First-principles data

SnS2 [Fd-3m], (001) surface, 5.3 Å film | PW91 | electron affinity (EA): 4.8 eV; vs experiment: SnS2 (2H polytype, hexagonal layered, P-3m1): electron affinity = 4.16 eV (single crystal, (001) face, 300 K, IPES and XPS secondary electron cut-off)
W2S3Se [P3m1], indium at the tungsten position (InW) (next to 6 S), 1-in-8 replacement | GFN1-xTB (tight binding) (remark: doubtful: it relaxed to a cell whose proportions differ from the given one's by over 8%) | calculated largest energy gap near the Fermi level: 0.648 eV | calculated energy gap between occupied and unoccupied states: 0.000 eV
RuPdZnPb [P4mm], (110) surface, 9.1 Å film | rev-vdW-DF2 | N(E) within ~0.2 eV of EF: 0.555 states/eV per atom
CoPt [R-3m] | DFT (PBEsol) | N(E) within ~0.2 eV of EF: 1.015 states/eV per atom | mean magnitude of the group velocity on the Fermi surface: 4.045 10⁵ m/s | spin polarization near the Fermi level: -63.59 % | maximum site-projected spin moment: 1.837 Bohr magnetons; vs experiment: CoPt (P4/mmm): ordered moment = 1.7 μB (for Co, on a powder)
NaSrAs [P-62m], (10-10) facet, 13.5 Å thick film | DFT (PBEsol) | mean nearest-neighbor separation: 2.995 Å | slab thickness between the outermost nuclei: 12.10 Å | minimum atomic pair distance r_min: 2.876 Å
TaNb3Se8 [P3m1], neutral Se vacancy (site 2 of 8), 36-atom cell | PBE+D3(BJ) (remark: doubtful) | N(E) within ~0.4 eV of EF: 0.665 states/eV per atom
ZnGeN2 [P3m1], (11-20) facet, 6.4 Å thick film | DFT (PBEsol) | valence band maximum below the vacuum level: 5.4 eV
TaSeTe [R3m], ultrathin sheet, 2L | PBE+D3(BJ) | cleaving energy: 0.6 J/m²
Ge5SiN8 [I-4], gallium at the germanium position (GaGe) (site 1 of 2), 1-in-10 replacement | MACE-MPA-0 (machine-learned potential) | ΔE_sub: 0.0 eV
Ge3N4 [I-43d], neutral Ge vacancy, 28-atom cell, N-rich | MACE-MPA-0 (machine-learned potential) | defect formation enthalpy ΔHf: 7.7 eV
Fe2AlGaF10 [C2/m] | PBE+D2 (remark: doubtful: it includes the strain energy of another functional's geometry) | formation energy: -2.6 eV/atom
WSSe [R3m], sheet, 2 layers | DFT (PBEsol) (remark: doubtful) | electron affinity (EA): 4.6 eV
pyrite-type OsS2 [Pa-3], (001) facet, 11.3 Å thick film | DFT (PBE) | mean nearest-neighbor separation: 2.279 Å | slab thickness between the outermost nuclei: 9.742 Å | minimum atomic pair distance r_min: 2.221 Å
ReSi [P213], (001) facet, 4.8 Å thick film | r2SCAN+rVV10 | N(E) within ~0.2 eV of EF: 0.546 states/eV per atom
HfZr2N3 [P21/m], (100) facet, 16.8 Å thick film | MACE-MPA-0 (machine-learned potential) | surface formation energy: 2.3 J/m²
CsTlClBr [P4mm], (110) surface, 3.4 Å film | DFT (PBEsol) | valence band maximum below the vacuum level: 5.3 eV
HfTiGe2Si2 [F222], (110) facet, 6.6 Å thick film | DFT (PBE) | mean nearest-neighbor separation: 2.513 Å | slab thickness between the outermost nuclei: 6.190 Å | minimum atomic pair distance r_min: 2.435 Å
CeLaH4 [R-3m] | PET-OMat-S (machine-learned potential) | G_VRH: 27.49 GPa | Young's modulus (Voigt–Reuss–Hill average): 71.06 GPa | C11: 103.2 GPa | C12: 39.82 GPa | C13: 28.39 GPa | C33: 114.2 GPa
CuPt-ordered InGaAs2 [R3m], (11-20) surface, 6.2 Å film | DFT (PBE) | calculated min. direct gap: 0.727 eV; vs experiment: bulk Ga0.5In0.5As (alloy, F-43m): band gap = 0.81 eV
Fe2Te3Se [Pm] | PET-OMat-S (machine-learned potential) | volume: 20 Å³/atom
HfPtS2Se2 [Pm], bromine at the selenium position (BrSe) (next to 2 Hf and 1 Pt), 1-in-8 replacement | r2SCAN+D3(BJ) (remark: doubtful) | cell spin magnetic moment: 0.332 Bohr magnetons | maximum site-projected spin moment: 0.137 Bohr magnetons
CdZnW2O8 [P2], neutral missing oxygen atom (VO) (site 4 of 4), 24-atom supercell, elemental reference states | DFT (PBEsol) | defect formation enthalpy ΔHf: 4.7 eV
NaYF4 [R-3m], (11-20) facet, 3.9 Å thick film | PBE0@PBE | valence band maximum below the vacuum level: 10.5 eV
cubic Ag2O [Pn-3m], (111) facet, 8.1 Å thick film | PET-OMat-S+D3(BJ) (machine-learned potential) | surface formation energy: 0.7 J/m²
NaCr2S4 [P2/m], (110) facet, 9.0 Å thick film | DFT (PBE) | WF: 5.0 eV
Hf2PtCu [P4/mmm], (110) facet, 4.7 Å thick film | r2SCAN meta-GGA | N(E) within ~0.2 eV of EF: 1.119 states/eV per atom
In6TeSe2S3 [Cm], ultrathin sheet, 2L | HSE06 hybrid DFT (remark: doubtful) | valence band maximum below the vacuum level: 6.4 eV
ZrC, thin (001)-oriented layer, ~12 Å thick, outermost Zr replaced by Nb | DFT (PBE) | N(E) within ~0.2 eV of EF: 0.181 states/eV per atom
ZrTiN2 [R-3m] | DFT (PBE) (remark: doubtful: it includes the strain energy of another functional's geometry) | formation energy: -1.9 eV/atom
In2AsP [Cm] | GFN1-xTB (tight binding) | formation energy referenced to the P63mc phases of InP and InAs: -23.74 meV atom⁻¹
Cs3AgO [P63/mmc] | r2SCAN meta-GGA | volume: 41 Å³/atom
MoW2Re [Ama2] | RPBE | volume: 16 Å³/atom